Calculated properties

Q: What does PBEsol+DMFT give for the bismuth manganese trioxide (001) surface [Pnma, #62] (10.8 Å thick film)?
A: The calculated band gap is 1.15 eV.
As measured, bulk BiMnO3 (monoclinic distorted perovskite, C2/c) has a band gap of 0.9 eV (powder, soft X-ray emission and absorption).

Task: estimate the GW (G0W0 from r²SCAN) result for a (001)-oriented surface of tetragonal barium molybdate(VI) (9.5 Å thick film).
Answer: calculated band gap 7.12 eV
As measured, bulk BaMoO4 (I41/a) has a band gap of 4.43 eV (Urbach fit of absorption edge).

Task: estimate the evGW0@PBEsol result for Sr7PbO8 [Fm-3m, #225].
Answer: calculated band gap 4.27 eV

Task: estimate the DFT-r2SCAN result for the SrMg2As2 (10-11) surface [P-3m1, #164] (16.9 Å thick film).
Answer: calculated band gap 1.81 eV

Q: What does DFT-HSE06 give for the Nb3Ni5Sb5 (100) surface [C2, #5] (4.6 Å thick film)?
A: The calculated band gap is 0.00 eV.

Q: What does HISS give for Hg2PoTe [P4/mmm, #123]?
A: The calculated band gap is 0.00 eV.

Q: What does SCAN give for Mo3Rh [Pm-3n, #223]?
A: The calculated band gap is 0.00 eV.

Q: What does DFT (LDA) give for AgS2 [Pa-3, #205]?
A: The calculated band gap is 0.00 eV.

Task: estimate the HISS+SOC result for the SrPt2InSb (010) surface [P2_1/m, #11] (6.8 Å thick film).
Answer: calculated band gap 0.00 eV

Q: What does DFT-r2SCAN give for the YHOS (010) surface [P2_1/m, #11] (3.9 Å thick film)?
A: The calculated band gap is 3.46 eV.

Task: estimate the HSEsol result for NbPtAg4 [P2/m, #10].
Answer: calculated band gap 0.00 eV

Q: What does DFT-PBEsol give for the Ba9Ga4 (101) surface [I4/m, #87] (10.4 Å thick film)?
A: The calculated band gap is 0.00 eV.